Calculated properties

According to SOGGA, NTiV (No. 129) has a D(E) averaged from about 0.2 eV below to about 0.2 eV above EF of 0.466 states/eV per atom.

At the MACE-MPA-0 (machine-learned potential) level, Be2Cd3Se5 (R3m) (remark: without LO-TO splitting) shows a highest optical phonon frequency at Γ of 537 cm-1.

According to PET-OMAD-S (machine-learned potential), AlTa (No. 187) (remark: without LO-TO splitting) has a highest optical phonon frequency at Γ of 351 cm-1.

Experimentally, F6SnZn (R-3) has a volume of 13.55 Å³/atom (diffraction). At the vdW-DF2 level, F₆SnZn (No. 149) shows a V/N of 13.6 Å3/atom.